Calculations on Ba2CoTaO6 [P4/mmm] (at 12 GPa) with GGA-PBEsol yield a net magnetic moment of 0.1 μB/atom.
With GGA-PBEsol, we obtain for H<sub>2</sub>MnFeO<sub>4</sub> [Pmc2<sub>1</sub>, #26] (at 4 GPa) a net magnetic moment of 0.2 μB/atom.
With GGA-PBE, we obtain for FeCoNi [P3m1, #156] a net magnetic moment of 1.6 μB/atom. As measured, Fe0.333Co0.333Ni0.333 (alloy, Fm-3m) has a saturation moment per atom of 1.702 μB (5 K, SQUID magnetometry).
Calculations on Cr3Pd5Pb2 [R-3m] with GGA-PBE yield a net magnetic moment of 0.0 μB/atom.
With DFT-LDA, we obtain for Co<sub>4</sub>PtGe [P-6m2, #187] (on the lattice of Co4NiGe) a net magnetic moment of 0.7 μB/atom.
Calculations on YFeCu [Imma] (+2% biaxial strain in the (001) plane, other dimensions held) with GGA-PBE yield a net magnetic moment of 0.5 μB/atom.
With GGA-PBEsol, we obtain for Sr<sub>2</sub>CdFeO<sub>4</sub> [I4/mmm, #139] a net magnetic moment of 0.4 μB/atom.
With GGA-PBE, we obtain for CaMnO<sub>2</sub> [R-3m, #166] (remark: not the ground state) a net magnetic moment of 1.2 μB/atom.
Calculations on Ti3RuNi2As3 [Amm2] with GGA-PBE yield a net magnetic moment of 0.0 μB/atom.
Calculations on GdScO<sub>3</sub> (gadolinium scandate) [P3m1, #156] with WC yield a net magnetic moment of 1.4 μB/atom.
With LAK, we obtain for VAg3 [Pm-3m] a net magnetic moment of 1.0 μB/atom.
Calculations on Cu<sub>2</sub>NCl [P4<sub>2</sub>, #77] with GGA-PBE yield a net magnetic moment of 0.2 μB/atom.
With GGA-PBEsol, we obtain for rutile nickel(II) fluoride (+2.4% biaxial strain in the (001) plane) a net magnetic moment of 0.0 μB/atom.
Calculations on VOS [Cmmm, #65] (at 8 GPa) with GGA-PBE yield a net magnetic moment of 0.3 μB/atom.
Calculations on SrMgMn<sub>2</sub>O<sub>5</sub> [Pmmm, #47] with GGA-PBE (remark: not the ground state) yield a net magnetic moment of 0.8 μB/atom.
With GGA-PBEsol, we obtain for Pb2AsVO6 [Pmm2] (on the lattice of Pb2AsTaO6) a net magnetic moment of 0.0 μB/atom.